crystal & space group & case & measured & method & remark & result \\
\hline
K$_2$CdZnAs$_2$ & P-6m2, no. 187 & - & - & PET-MAD-S 1.6 (machine-learned potential) & - & formation energy per atom -0.56 eV atom⁻¹ \\
KScZr$_2$O$_6$ & Amm2, no. 38 & - & - & r²SCAN & doubtful: it includes the strain energy of another functional's geometry & formation energy per atom -3.35 eV atom⁻¹ \\
cubic GeTiO$_3$ & - & - & - & GGA-PBE & doubtful & electron effective mass m* 0.28 m_e \\
Ga$_2$S$_2$Se & P-3m1, no. 164 & - & - & PBE+D3(BJ) & - & unit cell dimension a 3.692 Å; unit cell dimension c 9.601 Å; theoretical density 4.140 g/cm^3; mean NN distance 2.333 Å \\
cubic perovskite cesium lead bromide & - & +1.5% biaxial strain in the (001) plane, other dimensions held & - & GGA-PBE & doubtful & strain energy 2.685 meV/atom \\
MgSnZn2O4 & P-42m & at 4 GPa & - & WC & doubtful & electron effective mass m* 0.40 m_e \\
ScGaO3 & R3c & on the lattice of ScAlO3 & - & vdW-DF-C09 & - & harmonic average of the effective mass of holes over crystal directions 1.880 m_e \\
RbKTa2O6 & Amm2 & - & - & HSE06@PBE & - & theoretical E$_g$^dir 3.952 eV \\
zinc selenide (ZnSe) & P6$_3$mc, no. 186 & on the lattice of ZnS & unstrained ZnSe (F-43m): band gap = 2.69 eV & HSE06@PBE & - & theoretical band gap 3.20 eV \\
boron phosphide (BP) & P-6m2, no. 187 & - & BP (F-43m): smallest direct gap = 4.25 eV (film, photo- and electroreflectance) & DFT-LDA & - & theoretical E$_g$^dir 0.668 eV \\
Ca$_2$HfSnO$_6$ & C2/m, no. 12 & - & - & r²SCAN & - & theoretical E$_g$^dir 4.837 eV \\
Y$_6$InGaN$_8$ & C2/m, no. 12 & +0.8% uniaxial strain along [010] & - & DFT-LDA & - & unit cell dimension a 21.46 Å; lattice parameter b 3.399 Å; unit cell dimension c 5.819 Å; theoretical density 6.519 g/cm^3; mean NN distance 2.328 Å; shortest bond length from In to its first coordination sphere 2.299 Å \\
Mo3C2P & R32 & - & - & PET-OMat-S (machine-learned potential) & without LO-TO splitting & highest phonon wavenumber at q = 0 (without LO–TO splitting) 494 cm⁻¹ \\
barium zirconate (BaZrO$_3$) & P6$_3$/mmc, no. 194 & - & BaZrO3 (cubic, Pm-3m): density = 6.26 g/cm³ (theoretical density) & GGA-PBEsol & - & theoretical density 6.052 g/cm^3; mean NN distance 2.220 Å; unit cell dimension a 5.973 Å; unit cell dimension c 14.74 Å; Zr-site bond length averaged over the 6 nearest neighbours 2.091 Å \\
Ta$_3$Mo$_5$ & Pmmm, no. 47 & +1.5% biaxial strain in the (010) plane & - & EAM (force field) & - & volume per atom 16.6 Å³ per atom \\
molybdenum trioxide-II & P2$_1$/m, no. 11 & - & MoO3 (Pnma): band gap = 2.8 eV (powder, diffuse reflectance) & PBE+D2 & - & theoretical band gap 1.77 eV \\
TiCoAgAl & P4mm, no. 99 & -1.2% biaxial strain in the (001) plane & - & EAM (force field) & doubtful: it relaxed to a cell whose proportions differ from the given one's by over 8%; without LO-TO splitting & highest phonon wavenumber at q = 0 (without LO–TO splitting) 279 cm⁻¹ \\
B20 CoSi & P213 & +1% biaxial strain in the (111) plane & unstrained CoSi (B20 cubic, P213): highest zone-centre phonon = 423.4 cm⁻¹ (single crystal, 40 K, inelastic neutron scattering) & GFN1-xTB (tight binding) & without LO-TO splitting & highest phonon wavenumber at q = 0 (without LO–TO splitting) 408 cm⁻¹ \\
CuSn$_4$ & Ccce, no. 68 & -3% biaxial strain in the (010) plane & - & r²SCAN & doubtful & electronic DOS in a window of about ±0.2 eV centered on the Fermi energy 0.439 states/eV per atom; strain energy 6.788 meV/atom; average in-plane stress (tensile positive) -2.873 GPa \\
ThTc2Si2 & I4/mmm & +1.6% biaxial strain in the (001) plane & - & r2SCAN+SOC & - & electronic DOS in a window of about ±0.2 eV centered on the Fermi energy 0.713 states/eV per atom; average in-plane stress (tensile positive) 2.816 GPa \\
Sr$_2$TiSnO$_6$ & Pmm2, no. 25 & - & - & r2SCAN+D3(BJ)-ATM & doubtful & electron effective mass m* 1.13 m_e \\
LiAlTe2 & R-3m & - & - & GGA-PBE & - & C$_{44}$ 17.80 GPa; Voigt-Reuss-Hill Poisson ratio ν$_{VRH}$ 0.224; v$_L$ (polycrystal) 3.780 km s⁻¹; speed of sound (shear waves, polycrystal) 2.253 km s⁻¹; Debye temperature from elastic constants 255.0 K \\
ordered W$_{0.75}$Mo$_{0.25}$Te$_2$ & Pmm2, no. 25 & +3% biaxial strain in the (010) plane & - & HSE06@PBE & - & theoretical E$_g$^dir 1.218 eV \\
palladium disulfide (PdS$_2$) & Pbca, no. 61 & - & band gap = 0.7 eV & PBE+D3(BJ) & - & theoretical band gap 0.00 eV \\
LuCu$_5$ & F-43m, no. 216 & +1% biaxial strain in the (001) plane & - & GGA-PBEsol & - & volume per atom 13.7 Å³ per atom \\
GeSi$_2$N$_4$ & Imma, no. 74 & -0.8% biaxial strain in the (001) plane & - & SevenNet-l3i5 (machine-learned potential) & - & volume per atom 8.9 Å³ per atom \\
rock-salt lanthanum monotelluride & - & - & formation enthalpy = -279.2 kJ/mol (298 K, Knudsen effusion mass spectrometry) & PET-MAD-S 1.6 (machine-learned potential) & - & formation energy per atom -1.85 eV atom⁻¹ \\
Zn$_3$S$_2$Te & P3m1, no. 156 & - & - & SevenNet-0 (machine-learned potential) & - & formation energy per atom -0.64 eV atom⁻¹ \\
L12 ScIn$_3$ & - & - & volume = 22.18 Å³/atom (diffraction) & WC & - & volume per atom 22.2 Å³ per atom \\
LiYPCl & R3m & +1.5% biaxial strain in the (0001) plane & - & DFT-LDA & - & harmonic average of the effective mass of holes over crystal directions 2.063 m_e \\
sodium (Na) & Im-3m, no. 229 & - & shear modulus = 2.53 GPa (bcc, 298 K), Young's modulus = 6.8 GPa (bcc, 298 K), C11 = 7 GPa (single crystal, 300 K), C12 = 6.33 GPa (bcc) & r²SCAN & - & electronic DOS in a window of about ±0.2 eV centered on the Fermi energy 0.443 states/eV per atom; ⟨v$_F$⟩ 11.20 10⁵ m/s; shear modulus (VRH average) 2.86 GPa; isotropic Young's modulus in the Voigt–Reuss–Hill (VRH) scheme 7.64 GPa; C$_{11}$ 8.76 GPa; C$_{12}$ 7.18 GPa \\
ordered Sn$_{0.5}$Ge$_{0.5}$N & Ima2, no. 46 & -2.25% biaxial strain in the (001) plane, other dimensions held & - & PBE0@PBE & - & theoretical E$_g$^dir 2.555 eV \\